DFT results

According to r2SCAN+rVV10, cesium rubidium silver iodide (Cs2RbAgI4) in I-42m has a net spin moment of 0.0 μB per atom.

At the PBEsol level, YbBi2O4I in P4/mmm shows a ΔE(f → empty bands) in the Hubbard-I limit of 7.6 eV.

At the r2SCAN level, FeTi2O5 in Cmcm shows a volumetric mass density of 4.20 g/cm3, a ΔE vs. competing phases of 17 meV/atom and a cohesive energy of 6.37 eV atom⁻¹.

At the r2SCAN level, GdNi5 intermetallic in F-43m shows a largest site-resolved magnetic moment of 7.10 μ_B, a net magnetization of 0.67 T, a magnitude of the spin polarization at the Fermi level of 83 % and a lowest energy among non-FM spin configurations, referenced to FM of -13 meV per magnetic atom. Experimentally, GdNi5 (P6/mmm) has a saturation moment per atom of 1.033 μB.

According to r2SCAN, manganese cobalt phosphide (MnCoP2) in Pmn21 (remark: the magnetic order is undecided) has a net spin moment of 0.0 μB per atom.

According to HSE06, Ag2PbGeSe4 in I222 has a calculated direct band gap of 1.03 eV.

At the r2SCAN level, Y2Cu2GaGe in P-6m2 shows a volumetric mass density of 6.48 g/cm3, a ΔE vs. competing phases of 34 meV/atom, a cohesive energy of 4.43 eV atom⁻¹ and a DOS at the Fermi level of 0.57 per eV per atom.

According to PBE, CsAg in P-43m has a net spin moment of 0.0 μB per atom.

According to r2SCAN, europium iridium silicide (EuIr2Si2) in P4/nmm has a net spin moment of 0.0 μB per atom.

According to r2SCAN, sodium copper titanium oxide (NaCu2TiO4) in I-42m has a volumetric mass density of 4.77 g/cm3, a ΔE vs. competing phases of 93 meV/atom, a cohesive energy of 4.94 eV atom⁻¹ and a DOS at the Fermi level of 0.55 per eV per atom.

At the PBEsol+DMFT at 600 K with U = 10 eV, paramagnetic level, lanthanum manganese oxide (LaMnO3) in Pnma (u: 10.0, double counting: following, kelvin: 600) shows a DMFT-calculated electronic gap of the paramagnet of 0.0 eV, a maximum single-axis long-lived local moment of the paramagnetic phase from DMFT of 3.9 μ_B and a largest equal-time local moment ⟨m_z²⟩^(1/2) from dynamical mean-field theory (DMFT) of 4.05 μ_B. In experiments on LaMnO3 (orthorhombic perovskite, Pnma), the band gap is 1.3 eV.

At the PBE level, LiCu2Si in Fm-3m shows a ΔHf of -0.2 eV atom⁻¹.

According to HSE06, BiBr3 in P63/mmc has a calculated bandgap of 3.6 eV.

According to PBEsol+DMFT at 600 K, paramagnetic, MgAlCrO4 in Imma has a largest equal-time local moment ⟨m_z²⟩^(1/2) from dynamical mean-field theory (DMFT) of 3.08 μ_B, a maximum single-axis long-lived local moment of the paramagnetic phase from DMFT of 2.9 μ_B and a paramagnetic bandgap Eg calculated with DMFT of 3.1 eV.

According to r2SCAN, VCl2F in Fddd has a ΔHf of -2.2 eV atom⁻¹.

According to r2SCAN+rVV10, Ba(OH)F·H2O in Cm has a net spin moment of 0.0 μB per atom.